HSE06+D3(BJ) gives SnNb₂SSe₅ (space group #156) a density of states within about 0.2 eV of the Fermi energy of 0.406 states/eV per atom.

HISS gives WTaGe₂Si₂ (space group #12) a density of states within about 0.2 eV of the Fermi energy of 0.192 states/eV per atom.

HSE06 predicts that AgCsF₅ (space group #12) has a density of states within about 0.2 eV of the Fermi energy of 0.060 states/eV per atom.

MS1 predicts that hcp Ti ((101̄0)-plane biaxial strain: +1.5%) has a density of states within about 0.2 eV of the Fermi energy of 0.993 states/eV per atom, an avg. Fermi velocity v_F of 2.996 10⁵ m/s, a Drude ħω_p (rms average over x, y and z) of 3.816 eV, a ρ_0λ averaged over transport directions of 12.01 10⁻¹⁶ Ω m², a ΔE vs. the undeformed cell of 3.759 meV/atom and an average in-plane normal stress (+ tensile, − compressive) of 2.857 GPa. In the lab, unstrained Ti (P63/mmc) shows a plasma energy of 2.52 eV (Drude fit by eye to infrared optical constants).

optPBE-vdW predicts that GeSe₂ (space group #186) (-4.5% (0001) biaxial strain, out-of-plane dimension fixed) has a density of states within about 0.2 eV of the Fermi energy of 0.340 states/eV per atom, a ΔE vs. the undeformed cell of 48.47 meV/atom and an average in-plane normal stress (+ tensile, − compressive) of -7.771 GPa.

r²SCAN+rVV10 predicts that CrRb₂Br₄ (space group #139) has a density of states within about 0.2 eV of the Fermi energy of 0.115 states/eV per atom, an electron spin polarization in an energy window around E_F of 100 % and a largest local magnetic moment (spin contribution) of 3.761 μ_B.

PBEsol predicts that NbMo7 (space group P4/mmm) has a density of states within about 0.2 eV of the Fermi energy of 0.521 states/eV per atom, a G_Hill of 114.0 GPa, a Young's modulus (Voigt–Reuss–Hill average) of 299.4 GPa, an elastic stiffness c11 of 413.5 GPa, an elastic stiffness c12 of 228.3 GPa and an elastic stiffness c13 of 162.7 GPa.

rVV10 predicts that 1T-VS₂ has a density of states within about 0.2 eV of the Fermi energy of 0.571 states/eV per atom, an avg. Fermi velocity v_F of 3.079 10⁵ m/s, an electron spin polarization in an energy window around E_F of 3.54 % and a largest local magnetic moment (spin contribution) of 0.567 μ_B.

vdW-DF gives Pd₂LaBaSb₂ (space group #164) a density of states within about 0.2 eV of the Fermi energy of 0.498 states/eV per atom.

HSE06 predicts that Sr2Ir2AlSi (space group P4mm) (-4.5% biaxial strain in the (001) plane) has a density of states within about 0.2 eV of the Fermi energy of 0.565 states/eV per atom.

LDA predicts that Sn2PbSi (space group P-6m2) (-3% uniaxial strain along [0001], other dimensions held) (remark: doubtful) has a density of states within about 0.2 eV of the Fermi energy of 0.186 states/eV per atom.

HISS predicts that VZr₂C₃ (space group #139) has a density of states within about 0.2 eV of the Fermi energy of 0.262 states/eV per atom.

mBEEF predicts that Nb₃Ta₄ (space group #139) has a density of states within about 0.2 eV of the Fermi energy of 1.420 states/eV per atom.

PBEsol gives TaNi6In (space group P4/mmm) a density of states within about 0.2 eV of the Fermi energy of 0.185 states/eV per atom, a G_Hill of 103.0 GPa, a Young's modulus (Voigt–Reuss–Hill average) of 265.1 GPa, an elastic stiffness c11 of 310.8 GPa, an elastic stiffness c12 of 158.4 GPa and an elastic stiffness c13 of 158.0 GPa.

r2SCAN gives RuV₂Ti (space group #216) a density of states within about 0.2 eV of the Fermi energy of 1.143 states/eV per atom and an avg. Fermi velocity v_F of 3.767 10⁵ m/s.

AM05 predicts that AgIr₂In₃ (space group #123) (at the lattice parameters of Cd₃Ir₂Ag) has a density of states within about 0.2 eV of the Fermi energy of 0.547 states/eV per atom.

WC gives BiGa₂Sr (space group #123) (at the lattice parameters of SrSn₂Bi) a density of states within about 0.2 eV of the Fermi energy of 0.424 states/eV per atom.

WC gives rhombohedral Sb ((101̄0)-plane biaxial strain: -1.5%) a density of states within about 0.2 eV of the Fermi energy of 0.069 states/eV per atom.

OFR2 predicts that Cu₂YAs₂ (space group #164) has a density of states within about 0.2 eV of the Fermi energy of 0.451 states/eV per atom.

PBEsol gives L12 Ru₃Nb (uniaxially strained by -1% along [001]) a density of states within about 0.2 eV of the Fermi energy of 1.065 states/eV per atom, an avg. Fermi velocity v_F of 4.971 10⁵ m/s, a ΔE vs. the undeformed cell of 1.299 meV/atom and a σ (uniaxial, tension positive) of -2.716 GPa.

AM05 gives In₃ZrHf₂ (space group #65) a density of states within about 0.2 eV of the Fermi energy of 0.668 states/eV per atom.

SG4 predicts that ScZrRu2 (space group Fm-3m) has a density of states within about 0.2 eV of the Fermi energy of 0.425 states/eV per atom, an avg. Fermi velocity v_F of 6.650 10⁵ m/s, a Drude ħω_p (rms average over x, y and z) of 5.810 eV and a ρ_0λ averaged over transport directions of 10.95 10⁻¹⁶ Ω m².

r2SCAN predicts that NiIrW₂ (space group #25) (+3% axial strain along [100] at fixed cross-section) has a density of states within about 0.2 eV of the Fermi energy of 0.632 states/eV per atom, an avg. Fermi velocity v_F of 4.269 10⁵ m/s, a ΔE vs. the undeformed cell of 21.05 meV/atom and a σ (uniaxial, tension positive) of 15.29 GPa.

PBEsol predicts that Ni₃Ba₂S₅ (space group #65) has a density of states within about 0.2 eV of the Fermi energy of 0.885 states/eV per atom, an electron spin polarization in an energy window around E_F of -12.61 % and a largest local magnetic moment (spin contribution) of 0.230 μ_B.